{"compound": "O4TiZn2", "space_group": "I-42d", "measured": "O4TiZn2 (P4322): volume 10.81 Å³/atom (diffraction)", "method": "r²SCAN+rVV10", "volume per atom [A^3/atom]": 12}
{"compound": "GaKTe2", "space_group": "C2/c", "method": "r²SCAN+rVV10", "volume per atom [A^3/atom]": 35}
{"compound": "S7Sc2Si2", "space_group": "C2", "method": "r2SCAN", "volume per atom [A^3/atom]": 22}
{"compound": "Cr2NiO8Si2", "space_group": "P2_1/c", "method": "r²SCAN+U", "volume per atom [A^3/atom]": 10}
{"compound": "GaS", "space_group": "R-3m", "measured": "GaS (P63/mmc): volume 21.57 Å³/atom (diffraction)", "method": "r2SCAN", "volume per atom [A^3/atom]": 23}
{"compound": "Nb2O8TiZn", "space_group": "P-4m2", "method": "r2SCAN", "volume per atom [A^3/atom]": 13}
{"compound": "low-pressure BMg3N3", "measured": "volume 12.46 Å³/atom (diffraction)", "method": "r2SCAN", "volume per atom [A^3/atom]": 12}
{"compound": "BOs", "space_group": "P-6m2", "method": "r2SCAN", "volume per atom [A^3/atom]": 10}
{"compound": "ordered InAs0.25P0.75", "space_group": "I-42m", "method": "HSE06+D3", "volume per atom [A^3/atom]": 25}
{"compound": "ordered Hf1.5Zr2.5N", "space_group": "Ibam", "method": "r2SCAN", "volume per atom [A^3/atom]": 19}
{"compound": "LaTe3", "space_group": "P21/m", "method": "vdW-DF-cx", "volume per atom [A^3/atom]": 34}
{"compound": "FeScSi7Y23", "space_group": "P1", "method": "r2SCAN", "volume per atom [A^3/atom]": 28}